First-principles data

## rock salt SrTe
PBEsol results
volume: 36.0 Å^3/atom

## Cs2CoNiCl6 (P-3m1)
r2SCAN results
volume: 27.0 Å^3/atom

## monoclinic NbO10SbTaV (Pm, no. 6)
PBE results
volume: 16.2 Å^3/atom

## tetragonal ordered Na0.5Li0.5H (P4/mmm, no. 123)
r2SCAN+D4 results
volume: 11.1 Å^3/atom

## L10 CuNi
PBEsol results
volume: 10.9 Å^3/atom

## tetragonal ordered Hf0.5Zr0.5N (P4/mmm, no. 123)
PET-OMAD-S (machine-learned potential) results
volume: 11.6 Å^3/atom

## fcc Na
r2SCAN+SOC results
volume: 37.7 Å^3/atom
lab value: Na (Im-3m): volume = 39.49 Å³/atom (293 K, diffraction)

## rhombohedral GeS (R3m, no. 160)
rVV10 results
volume: 21.9 Å^3/atom
lab value: GeS (Pnma): volume = 20.48 Å³/atom (diffraction)

## orthorhombic ORb (Immm, no. 71)
PBEsol results
volume: 21.7 Å^3/atom

## rhombohedral ordered In0.5Ga0.5S (R3m, no. 160)
PET-OMAD-S+D3(BJ) (machine-learned potential) results
volume: 22.4 Å^3/atom

## tetragonal Cs2I6PbSn (P4/m, no. 83)
PBE results
volume: 49.9 Å^3/atom

## Co2NiSi6 (P-3m1)
PET-MAD-S 1.6 (machine-learned potential) results
volume: 12.6 Å^3/atom

## monoclinic ordered Hf0.5Zr0.5O2 (Pc, no. 7)
MACE-MPA-0 (machine-learned potential) results
volume: 11.5 Å^3/atom

## rhombohedral Al3Ga2PSb4 (R3m, no. 160)
r2SCAN results
volume: 27.3 Å^3/atom

## CeNi2B2C (I4/mmm)
PET-OMat-S (machine-learned potential) results
volume: 11.2 Å^3/atom

## α-H2Mg
PET-OMat-S (machine-learned potential) results
volume: 10.2 Å^3/atom
lab value: volume = 10.27 Å³/atom (diffraction)